Simulation summary

white tin (Sn), +1.5% biaxial strain in the (001) plane by r2SCAN -> DOS within ~0.2 eV of EF 0.457 states/eV per atom, avg. Fermi velocity vF 13.22 10⁵ m/s, isotropically averaged Drude plasma energy 9.001 eV, bare in-plane plasma frequency ωp,ab 9.280 eV, unscreened plasma frequency along c 8.416 eV, direction-averaged resistivity scaling figure of merit (ρ0λ) 8.755 10⁻¹⁶ Ω m²
Ti2Ag (I4/mmm), +3% biaxial strain in the (001) plane, other dimensions held by r2SCAN -> DOS within ~0.2 eV of EF 0.536 states/eV per atom, avg. Fermi velocity vF 3.864 10⁵ m/s, isotropically averaged Drude plasma energy 3.689 eV, bare in-plane plasma frequency ωp,ab 3.458 eV, unscreened plasma frequency along c 4.113 eV, direction-averaged resistivity scaling figure of merit (ρ0λ) 16.48 10⁻¹⁶ Ω m²
W2Mo (I4/mmm) by PBE -> DOS within ~0.2 eV of EF 0.516 states/eV per atom, avg. Fermi velocity vF 7.245 10⁵ m/s
AlAg (R-3m) by PBE -> DOS within ~0.2 eV of EF 0.333 states/eV per atom, avg. Fermi velocity vF 9.798 10⁵ m/s
Li2RhIn (F-43m) by LDA -> DOS within ~0.2 eV of EF 0.341 states/eV per atom, avg. Fermi velocity vF 7.727 10⁵ m/s
face-centered cubic Hf by PBEsol -> DOS within ~0.2 eV of EF 1.425 states/eV per atom, avg. Fermi velocity vF 4.777 10⁵ m/s, isotropically averaged Drude plasma energy 6.599 eV, direction-averaged resistivity scaling figure of merit (ρ0λ) 5.906 10⁻¹⁶ Ω m²
TaRuCo2 (P4/mmm) by r2SCAN -> DOS within ~0.2 eV of EF 0.889 states/eV per atom, avg. Fermi velocity vF 3.468 10⁵ m/s, isotropically averaged Drude plasma energy 5.029 eV, bare in-plane plasma frequency ωp,ab 4.730 eV, unscreened plasma frequency along c 5.577 eV, direction-averaged resistivity scaling figure of merit (ρ0λ) 7.282 10⁻¹⁶ Ω m²
cubic Laves phase CaNi2 by r2SCAN -> DOS within ~0.2 eV of EF 0.879 states/eV per atom
MoGeSi (Fdd2) by revPBE (remark: doubtful) -> DOS within ~0.2 eV of EF 0.219 states/eV per atom
CaPd5 (P6/mmm) by LAK -> DOS within ~0.2 eV of EF 0.830 states/eV per atom
rocksalt ZrC (Fm-3m), at 3 GPa by PBEsol -> DOS within ~0.2 eV of EF 0.152 states/eV per atom, avg. Fermi velocity vF 5.642 10⁵ m/s, Voigt–Reuss–Hill shear modulus 176.4 GPa, polycrystalline Young's modulus (Hill) 428.1 GPa, c11 525.9 GPa, c12 110.1 GPa [measured: ZrC (Fm-3m) at ambient pressure: shear modulus = 166 GPa (polycrystal, 298 K), Young's modulus = 400 GPa (298 K), C11 = 472 GPa (single crystal, 298 K, carbon-deficient, ZrC0.89 to ZrC0.94), C12 = 98.7 GPa (single crystal, 298 K, carbon-deficient, ZrC0.89 to ZrC0.94)]
ordered Hf0.75Zr0.25N (Pm-3m), on the lattice of Hf3TiN4 by LDA -> DOS within ~0.2 eV of EF 0.294 states/eV per atom
VFe2Cd (Fm-3m) by r2SCAN (remark: doubtful) -> DOS within ~0.2 eV of EF 1.071 states/eV per atom, avg. Fermi velocity vF 2.272 10⁵ m/s, degree of spin polarisation around EF -42.35 %, largest local magnetic moment (spin contribution) 2.652 μB
Nb2AlC MAX phase (P63/mmc), +3.6% uniaxial strain along [0001] by PBEsol -> DOS within ~0.2 eV of EF 0.398 states/eV per atom, energy difference ΔE with respect to the unstrained lattice 13.30 meV atom⁻¹, longitudinal stress in uniaxial tension (+) or compression (−) 8.466 GPa
HfAl2 (I4/mmm), on the lattice of TiAl2 by PBE -> DOS within ~0.2 eV of EF 0.374 states/eV per atom, avg. Fermi velocity vF 6.104 10⁵ m/s
Al, -1% uniaxial strain along [110] by RPBE -> DOS within ~0.2 eV of EF 0.388 states/eV per atom, avg. Fermi velocity vF 14.91 10⁵ m/s, isotropically averaged Drude plasma energy 12.35 eV, direction-averaged resistivity scaling figure of merit (ρ0λ) 5.100 10⁻¹⁶ Ω m², energy difference ΔE with respect to the unstrained lattice 0.778 meV atom⁻¹, longitudinal stress in uniaxial tension (+) or compression (−) -1.245 GPa [measured: unstrained Al (Fm-3m): plasma energy = 14.76 eV (Drude parameter), product of resistivity and mean free path = 7.6 10⁻¹⁶ Ω m² (single crystal, by Fuchs' model, residual resistivity against thickness)]
fluorite-type PtGa2 (Fm-3m) by PBEsol -> DOS within ~0.2 eV of EF 0.378 states/eV per atom, avg. Fermi velocity vF 10.62 10⁵ m/s, isotropically averaged Drude plasma energy 8.247 eV, direction-averaged resistivity scaling figure of merit (ρ0λ) 8.103 10⁻¹⁶ Ω m²
YZnSn (P63mc), on the lattice of YAuSn by r2SCAN -> DOS within ~0.2 eV of EF 0.467 states/eV per atom
TaW2CN2 (P-6m2), on the lattice of TaNb2CN2 by PBEsol -> DOS within ~0.2 eV of EF 0.322 states/eV per atom, isotropically averaged Drude plasma energy 4.452 eV, bare in-plane plasma frequency ωp,ab 4.516 eV, direction-averaged resistivity scaling figure of merit (ρ0λ) 12.83 10⁻¹⁶ Ω m², product of resistivity and electron mean free path in the ab plane 12.55 10⁻¹⁶ Ω m²
NbMo5Pt2 (P-4m2) by LDA+SOC -> DOS within ~0.2 eV of EF 1.105 states/eV per atom
fluorite-type NbH2 (Fm-3m), +2.4% uniaxial strain along [001] by RPBE -> DOS within ~0.2 eV of EF 0.335 states/eV per atom, avg. Fermi velocity vF 5.377 10⁵ m/s, isotropically averaged Drude plasma energy 5.959 eV, bare in-plane plasma frequency ωp,ab 5.815 eV, unscreened plasma frequency along c 6.237 eV, direction-averaged resistivity scaling figure of merit (ρ0λ) 8.098 10⁻¹⁶ Ω m²
hcp Tc (P63/mmc) by PBEsol -> DOS within ~0.2 eV of EF 1.023 states/eV per atom, avg. Fermi velocity vF 5.314 10⁵ m/s, isotropically averaged Drude plasma energy 8.303 eV, bare in-plane plasma frequency ωp,ab 7.720 eV, unscreened plasma frequency along c 9.360 eV, direction-averaged resistivity scaling figure of merit (ρ0λ) 4.803 10⁻¹⁶ Ω m²
PtAgCu2 (I-4m2) by r2SCAN -> DOS within ~0.2 eV of EF 0.325 states/eV per atom, avg. Fermi velocity vF 8.009 10⁵ m/s, Voigt–Reuss–Hill shear modulus 33.23 GPa, polycrystalline Young's modulus (Hill) 93.46 GPa, c11 180.9 GPa, c12 165.9 GPa
NaCl-type ScP by LDA -> DOS within ~0.2 eV of EF 0.136 states/eV per atom, isotropically averaged Drude plasma energy 3.362 eV, direction-averaged resistivity scaling figure of merit (ρ0λ) 33.04 10⁻¹⁶ Ω m²
Zr2Ag (I4/mmm) by AM05 -> DOS within ~0.2 eV of EF 0.619 states/eV per atom, avg. Fermi velocity vF 4.165 10⁵ m/s
TaVC (P3m1) by r2SCAN -> DOS within ~0.2 eV of EF 0.320 states/eV per atom, avg. Fermi velocity vF 2.939 10⁵ m/s, Voigt–Reuss–Hill shear modulus 125.4 GPa, polycrystalline Young's modulus (Hill) 322.3 GPa, c11 469.5 GPa, c12 155.5 GPa
NiRu (P4/mmm) by WC -> DOS within ~0.2 eV of EF 1.290 states/eV per atom, avg. Fermi velocity vF 3.948 10⁵ m/s
LaAl2Ge2 (P-3m1), +1% uniaxial strain along [0001] by PBE -> DOS within ~0.2 eV of EF 0.362 states/eV per atom, energy difference ΔE with respect to the unstrained lattice 0.669 meV atom⁻¹, longitudinal stress in uniaxial tension (+) or compression (−) 0.807 GPa
NaCl-type ScAs by r2SCAN -> DOS within ~0.2 eV of EF 0.109 states/eV per atom, isotropically averaged Drude plasma energy 2.600 eV, direction-averaged resistivity scaling figure of merit (ρ0λ) 52.49 10⁻¹⁶ Ω m²
ordered Zr0.25Ti0.75N (Cmmm) by r2SCAN -> DOS within ~0.2 eV of EF 0.426 states/eV per atom
CsCl-type PdCu, +2.4% biaxial strain in the (001) plane by PBEsol (remark: doubtful) -> DOS within ~0.2 eV of EF 0.739 states/eV per atom
hexagonal ReB2 by PBE -> DOS within ~0.2 eV of EF 0.218 states/eV per atom